Na4H3F (P4/mmm) was studied in SevenNet-l3i5 (machine-learned potential) (remark: without LO-TO splitting), where its highest-frequency Γ mode without LO–TO splitting equals 940 cm⁻¹.
Within PET-OMat-S (machine-learned potential), Ga$_{2}$PAs (P$\bar{4}$m2, No. 115) (on the lattice of In2PAs) (remark: without LO-TO splitting) is found to have a highest-frequency Γ mode without LO–TO splitting of 249 cm⁻¹.
cubic boron arsenide was studied in DFT (PBE) (remark: without LO-TO splitting), where its highest-frequency Γ mode without LO–TO splitting equals 679 cm⁻¹. In the lab, it shows a highest zone-centre phonon of 698 cm⁻¹ (zinc blende, single crystal, 294 K, Raman spectroscopy).
Within MACE-MPA-0+D3(BJ) (machine-learned potential), VHfO$_{4}$ (P$\bar{4}$m2, No. 115) (remark: without LO-TO splitting) is found to have a highest-frequency Γ mode without LO–TO splitting of 650 cm⁻¹.
SnGeO$_{2}$ (P4/nmm, No. 129) (+3% biaxial strain in the (001) plane) was studied in DFT-LDA (remark: without LO-TO splitting), where its highest-frequency Γ mode without LO–TO splitting equals 520 cm⁻¹.
Within DFT (PBE), wurtzite boron phosphide (remark: without LO-TO splitting) is found to have a highest-frequency Γ mode without LO–TO splitting of 797 cm⁻¹. In the lab, BP (zinc blende, F-43m) shows a highest zone-centre phonon of 794 cm⁻¹ (300 K, Raman scattering).
Within DFT-LDA, Mg$_{2}$SSe (P$\bar{4}$m2, No. 115) (remark: doubtful: the pseudopotential, basis or grid may have caused an error; without LO-TO splitting) is found to have a highest-frequency Γ mode without LO–TO splitting of 394 cm⁻¹.
Within PET-OMat-S (machine-learned potential), Mn3GaN (Pm-3m) (remark: without LO-TO splitting) is found to have a highest-frequency Γ mode without LO–TO splitting of 586 cm⁻¹.